Y4PdAg3 (Im-3m); DFT-r2SCAN; bandwidth of hyperbolic dispersion: 0.00 eV; metric chroma (C*): 12; perceptual lightness L*: 72; a* value: -2; color coordinate b*: 12; plasma energy (minimum over polarisation directions): 5.08 eV
Pt2TeI2 (I-4m2); DFT-HSE06; calculated E_gap: 1.25 eV
SrCaSi (Pnma), element: Sr; a learned potential, harmonic, on a structure that the potential relaxed and DFT didn't; lowest zone-center optical phonon frequency (MLIP, imaginary shown as negative): 76 cm-1; highest Γ-point phonon frequency without LO-TO splitting (machine-learning potential): 244 cm-1; minimum phonon frequency over cell-doubling q-points with a machine-learned interatomic potential (negative values denote imaginary frequencies): 51 cm-1; frequency of the most unstable phonon mode with a machine-learned interatomic potential (negative, or 0 if all modes are stable): 0 cm-1; maximum phonon frequency (machine-learning potential): 275 cm-1; average phonon frequency from a machine-learning interatomic potential: 154 cm-1
indium(I) tetrafluoroborate (R3m); DFT-r2SCAN; V/N: 16.8 Å³/atom [observed: InBF4 (Pnma): volume = 16.09 Å³/atom (diffraction)]